CaI2, sheet | DFT (PBEsol) | average in-plane Young's modulus Y2D 17.47 N/m
rocksalt scandium nitride, (001)-plane biaxial strain: +2% | SevenNet-l3i5 (machine-learned potential) | volume 12 A^3/atom; vs experiment: unstrained ScN (Fm-3m): volume = 11.39 Å³/atom (diffraction)
InSbSe3 (R3m) | PBEsol+D3 | hole effective mass mh* harmonically averaged over directions 0.275 m0
ZrWC (P3m1, no. 156), (11-20)-plane biaxial strain: -1.5% | DFT (PBE) | density of electronic states g(E) within roughly 0.2 eV on either side of the Fermi level 0.547 states/eV per atom | Fermi-surface average of vF 2.207 10⁵ m/s | E(ε) − E(0) 9.282 meV per atom | direction-averaged in-plane stress σip (positive for tension) -6.641 GPa